First-principles data

r2SCAN meta-GGA predicts that Zn6FePtBa2 (#225) (at 4 GPa) has a lattice constant a of 9.451 Å, a density of 7.221 g/cm³, a mean distance to the nearest neighbour of 2.504 Å, a shortest distance from Pt to its first shell of neighbours of 2.455 Å, a longest distance from Pt to its first shell of neighbours of 2.455 Å and a change in volume of -5.166 %. r2SCAN meta-GGA gives V5Se2S2 (#12) (+1.2% biaxial strain in the (001) plane) a lattice constant a of 12.86 Å, a lattice constant b of 3.284 Å, a lattice constant c of 8.871 Å, a density of 5.819 g/cm³, a mean distance to the nearest neighbour of 2.397 Å and a shortest distance from S to its first shell of neighbours of 2.337 Å. r2SCAN meta-GGA gives Sn2Cu3Ag3 (#160) a lattice constant a of 4.536 Å, a lattice constant c of 22.28 Å, a density of 9.435 g/cm³, a mean distance to the nearest neighbour of 2.724 Å, a shortest distance from Ag to its first shell of neighbours of 2.672 Å and a longest distance from Ag to its first shell of neighbours of 3.337 Å. r2SCAN meta-GGA gives CuGe2As3 (Cc) (at 0.5 GPa) a lattice constant a of 6.830 Å, a lattice constant b of 11.86 Å, a lattice constant c of 6.848 Å, a density of 5.497 g/cm³, a mean distance to the nearest neighbour of 2.367 Å and a shortest distance from Cu to its first shell of neighbours of 2.334 Å. Experimentally, unstrained MgCdC2O6 (R-3) has a = 4.779, c = 15.688 Å (295 K, powder XRD). r2SCAN meta-GGA predicts that dolomite-type MgCdC2O6 (R-3) (-1.5% uniaxial strain along [11-20]) has a lattice constant a of 4.794 Å, a lattice constant c of 15.63 Å, a density of 4.153 g/cm³, a mean distance to the nearest neighbour of 1.468 Å, a shortest distance from Mg to its first shell of neighbours of 2.057 Å and a longest distance from Mg to its first shell of neighbours of 2.081 Å. DFT (PBEsol) predicts that Pt7Co2 (#162) has a lattice constant a of 4.715 Å, a lattice constant c of 6.642 Å, a density of 19.26 g/cm³ and a mean distance to the nearest neighbour of 2.653 Å. Experimentally, LaTaO4 (Cmc21) has a = 3.931, b = 14.793, c = 5.618 Å (diffraction, on the paper's own axes). r2SCAN meta-GGA gives orthorhombic lanthanum tantalate (+1.5% uniaxial strain along [100]) a lattice constant a of 4.015 Å, a lattice constant b of 14.71 Å, a lattice constant c of 5.599 Å, a density of 7.710 g/cm³, a mean distance to the nearest neighbour of 2.026 Å and a shortest distance from Ta to its first shell of neighbours of 1.906 Å. rVV10 predicts that C6H14P4O4Te2 (#2) (-1.2% biaxial strain in the (001) plane) has a lattice constant a of 5.860 Å, a lattice constant b of 7.513 Å, a lattice constant c of 10.14 Å, a density of 2.175 g/cm³, a mean distance to the nearest neighbour of 1.370 Å and a shortest distance from Te to its first shell of neighbours of 2.050 Å. r2SCAN meta-GGA gives Al3Nb4 (#139) a lattice constant a of 3.431 Å, a lattice constant c of 20.66 Å, a density of 6.183 g/cm³, a mean distance to the nearest neighbour of 2.802 Å, a shortest distance from Nb to its first shell of neighbours of 2.769 Å and a longest distance from Nb to its first shell of neighbours of 3.431 Å. r2SCAN meta-GGA gives InCu2AgNi2 (#187) a lattice constant a of 4.289 Å, a lattice constant c of 5.178 Å, a density of 9.405 g/cm³ and a mean distance to the nearest neighbour of 2.509 Å. DFT (PBEsol) gives Ni2SiSe4 (Fd-3m) a lattice constant a of 10.11 Å, a density of 5.939 g/cm³ and a mean distance to the nearest neighbour of 2.397 Å. r2SCAN meta-GGA gives Rh6Ta7 (#166) a lattice constant a of 5.211 Å, a lattice constant c of 26.68 Å, a density of 14.96 g/cm³ and a mean distance to the nearest neighbour of 2.639 Å. Experiment gives unstrained Ti4O5 (tetragonal, I4/m) a = 6.632, c = 4.156 Å (phase stable below 720 C, X-ray diffraction). r2SCAN meta-GGA predicts that Ti4O5 (I4/m) (+2% uniaxial strain along [001]) has a lattice constant a of 6.571 Å, a lattice constant c of 4.226 Å, a density of 4.941 g/cm³, a mean distance to the nearest neighbour of 2.030 Å, a shortest distance from O to its first shell of neighbours of 2.000 Å and a longest distance from O to its first shell of neighbours of 2.125 Å. r2SCAN meta-GGA predicts that AlNi2 (#139) has a lattice constant a of 2.796 Å, a lattice constant c of 8.638 Å, a density of 7.100 g/cm³ and a mean distance to the nearest neighbour of 2.430 Å. rev-vdW-DF2 gives Nb2MoS2Se4 (P3m1) a lattice constant a of 3.349 Å, a lattice constant c of 19.59 Å, a density of 5.777 g/cm³, a mean distance to the nearest neighbour of 2.543 Å, a shortest distance from S to its first shell of neighbours of 2.454 Å and a longest distance from S to its first shell of neighbours of 2.456 Å. DFT (PBEsol) predicts that NbCo5 (Cmmm) (no spin) has a lattice constant a of 3.535 Å, a lattice constant b of 10.58 Å, a lattice constant c of 3.531 Å, a density of 9.748 g/cm³ and a mean distance to the nearest neighbour of 2.428 Å. r2SCAN meta-GGA predicts that ordered Cu2Zn0.5Cd0.5SiS2Se2 (#1) has a lattice constant a of 6.574 Å, a lattice constant b of 6.631 Å, a lattice constant c of 7.752 Å, a density of 4.823 g/cm³, a mean distance to the nearest neighbour of 2.259 Å and a shortest distance from S to its first shell of neighbours of 2.138 Å. r2SCAN meta-GGA predicts that TaTiSi4 (P2/c) (-0.75% biaxial strain in the (100) plane) has a lattice constant a of 4.785 Å, a lattice constant b of 8.230 Å, a lattice constant c of 4.880 Å, a density of 6.732 g/cm³, a mean distance to the nearest neighbour of 2.525 Å and a shortest distance from Ta to its first shell of neighbours of 2.573 Å. r2SCAN meta-GGA gives cubic SnK2I6 a lattice constant a of 11.63 Å, a density of 4.048 g/cm³, a mean distance to the nearest neighbour of 3.147 Å and a shortest distance from Sn to another atom of 2.871 Å. Experiment gives BaSi2 (P-3m1) a = 4.065, c = 5.347 Å (polycrystal, powder XRD) and a density of 4.26 g/cm³ (high-pressure form, EuGe2 type). r2SCAN meta-GGA gives trigonal BaSi2 (P-3m1) a lattice constant a of 4.053 Å, a lattice constant c of 5.376 Å, a density of 4.201 g/cm³, a mean distance to the nearest neighbour of 2.730 Å, a shortest distance from Si to its first shell of neighbours of 2.438 Å and a longest distance from Si to its first shell of neighbours of 2.438 Å. Experimentally, unstrained SnTe (Fm-3m) has a density of 6.48 g/cm³. r2SCAN+rVV10 gives SnTe (Pnma) (+2.4% biaxial strain in the (100) plane) a lattice constant a of 12.14 Å, a lattice constant b of 4.532 Å, a lattice constant c of 4.891 Å, a density of 6.077 g/cm³, a mean distance to the nearest neighbour of 2.953 Å and a shortest distance from Te to its first shell of neighbours of 2.953 Å. DFT (PBEsol) gives SnCuNi (#74) (at 4.5 GPa) a lattice constant a of 4.763 Å, a lattice constant b of 4.961 Å, a lattice constant c of 7.022 Å, a density of 9.645 g/cm³ and a mean distance to the nearest neighbour of 2.554 Å. In the lab, unstrained Bi2O3 (bismite, P21/c) shows a density of 9 g/cm³. DFT (PBEsol) gives bismuth oxide (#159) (-2.4% biaxial strain in the (0001) plane) a lattice constant a of 7.497 Å, a lattice constant c of 6.039 Å, a density of 10.53 g/cm³, a mean distance to the nearest neighbour of 2.162 Å, a shortest distance from Bi to its first shell of neighbours of 2.159 Å and a longest distance from Bi to its first shell of neighbours of 2.493 Å. DFT (PBEsol) gives ordered Sr0.25Ca0.75GeO3 (#6) a lattice constant a of 5.311 Å, a lattice constant b of 7.511 Å, a lattice constant c of 5.320 Å, a density of 5.402 g/cm³, a mean distance to the nearest neighbour of 1.997 Å and a β of the conventional cell of 90.02 °. As measured, C3H9Br2IS (C2/c) has a = 15.057, b = 9.757, c = 14.982 Å (single crystal, 293 K, single-crystal X-ray diffraction, on the paper's own axes). HSE06 hybrid DFT gives C3H9Br2IS (#15) (at 4 GPa) a lattice constant a of 14.03 Å, a lattice constant c of 13.57 Å, a density of 3.050 g/cm³, a mean distance to the nearest neighbour of 1.409 Å, a shortest distance from H to its first shell of neighbours of 1.081 Å and a longest distance from H to its first shell of neighbours of 1.088 Å. DFT (PBEsol) gives ZnNi2Co (#123) a lattice constant a of 2.519 Å, a lattice constant c of 6.894 Å, a density of 9.171 g/cm³ and a mean distance to the nearest neighbour of 2.452 Å. r2SCAN meta-GGA gives InCu2O4 (#88) a lattice constant a of 5.507 Å, a lattice constant c of 9.549 Å, a density of 7.016 g/cm³ and a mean distance to the nearest neighbour of 1.926 Å. DFT (PBEsol) gives GeSiO4 (Pmmm) a lattice constant a of 2.785 Å, a lattice constant b of 6.097 Å, a lattice constant c of 6.111 Å, a density of 5.272 g/cm³ and a mean distance to the nearest neighbour of 1.817 Å. r2SCAN+D3(BJ) gives IrSeBr (#59) (at 2 GPa) a lattice constant a of 3.696 Å, a lattice constant b of 4.855 Å, a lattice constant c of 7.349 Å, a density of 8.842 g/cm³, a mean distance to the nearest neighbour of 2.472 Å and a shortest distance from Se to its first shell of neighbours of 2.442 Å. r2SCAN+D3(BJ) predicts that TiSnTaS6 (P3m1) has a lattice constant a of 3.481 Å, a lattice constant c of 17.56 Å, a density of 4.865 g/cm³, a mean distance to the nearest neighbour of 2.481 Å, a shortest distance from Ti to its first shell of neighbours of 2.434 Å and a longest distance from Ti to its first shell of neighbours of 2.438 Å. Measurements on RuB (WC type, P-6m2) at ambient pressure find a = 2.852, c = 2.855 Å. r2SCAN meta-GGA gives WC-type ruthenium monoboride (at 6 GPa) a lattice constant a of 2.840 Å, a lattice constant c of 2.834 Å, a density of 9.382 g/cm³, a mean distance to the nearest neighbour of 2.167 Å, a shortest distance from B to its first shell of neighbours of 2.167 Å and a longest distance from B to its first shell of neighbours of 2.167 Å. DFT (PBEsol) predicts that AuRuF6 (#148) has a lattice constant a of 5.193 Å, a lattice constant c of 14.78 Å, a density of 5.946 g/cm³ and a mean distance to the nearest neighbour of 1.951 Å.